Calculated properties

Q: What does r2SCAN give for orthorhombic TaTi3Si2 (Cmmm)?
A: The theoretical density is 6.823 g/cm³, the mean nearest-neighbour distance is 2.679 Å, the unit-cell edge length a is 4.078 Å, the lattice parameter b is 12.76 Å, the unit cell dimension c is 3.561 Å and the mean bond length between the Ta site and its 12 nearest neighbours is 2.796 Å.

Q: What does r2SCAN give for monoclinic MoNbSi4 (C2/m) (at 1.5 GPa)?
A: The unit-cell edge length a is 8.611 Å, the lattice parameter b is 3.220 Å, the unit cell dimension c is 6.481 Å, the theoretical density is 6.004 g/cm³, the mean nearest-neighbour distance is 2.624 Å and the smallest first-neighbour distance of niobium is 2.662 Å.

Q: What does HSE06 give for rhombohedral Ti2CGe (R3m)?
A: The density of states N(E) averaged over approximately EF ± 0.2 eV is 0.336 states/eV per atom and the average vF is 6.077 10⁵ m/s.

Task: estimate the PET-MAD-S 1.6 (machine-learned potential) result for BeZn2SSe2 (Imm2).
Answer: average volume per atom 19.7 Å³/atom

Task: estimate the G0W0+BSE result for cubic NbKF6 (Fm-3m).
Answer: lowest direct exciton binding energy 4.840 eV, optical gap (lowest bright exciton) 7.198 eV and n(589 nm) with excitonic effects 1.327

Q: What does LDA give for tetragonal Be2SrPAs (I4mm)?
A: The average volume per atom is 16.7 Å³/atom.

In the lab, AlP (sphalerite, F-43m) shows a formation enthalpy of -0.8633 eV/atom.
Task: estimate the HSE06 result for tetragonal AlP (P42/mnm) (remark: doubtful: it includes the strain energy of another functional's geometry).
Answer: formation enthalpy -0.66 eV per atom

Q: What does HSE06 give for kotulskite (PdTe)?
A: The density of states N(E) averaged over approximately EF ± 0.2 eV is 0.430 states/eV per atom and the average vF is 6.941 10⁵ m/s.

In experiments on GaRu (Pm-3m), the volume is 13.64 Å³/atom (diffraction).
Task: estimate the r²SCAN-L result for CsCl-type GaRu.
Answer: average volume per atom 13.7 Å³/atom

Task: estimate the HSE03 result for Rb2PdH6 (Fm-3m).
Answer: computed E_gap 4.27 eV

Q: What does r2SCAN give for MnP-type PtSi (+2% uniaxial strain along [001])?
A: The density of states N(E) averaged over approximately EF ± 0.2 eV is 0.242 states/eV per atom, the elastic strain energy is 3.999 meV per atom and the uniaxial normal stress (compression negative) is 4.015 GPa.

Task: estimate the r²SCAN0 result for SrSbBiO6 (P312) (+3% uniaxial strain along [11-20], other dimensions held).
Answer: computed E_gap 3.99 eV

Q: What does PBEsol give for tetragonal Lu2Ba3O7 (I4/mmm) (at 12 GPa) (remark: without LO-TO splitting)?
A: The highest optical phonon frequency at Γ is 642 cm⁻¹.

Q: What does PBEsol give for SrMgAg2Ga2 (P-3m1)?
A: The ρλ figure of merit for c-axis transport is 32.68 10⁻¹⁶ Ω m².

Q: What does r2SCAN give for tetragonal Ta2Si (I4/mcm) (+2.4% uniaxial strain along [100])?
A: The density of states N(E) averaged over approximately EF ± 0.2 eV is 0.495 states/eV per atom, the elastic strain energy is 7.100 meV per atom and the uniaxial normal stress (compression negative) is 5.940 GPa.

Task: estimate the r2SCAN result for cubic Rh4YMg (F-43m).
Answer: computed E_gap 0.00 eV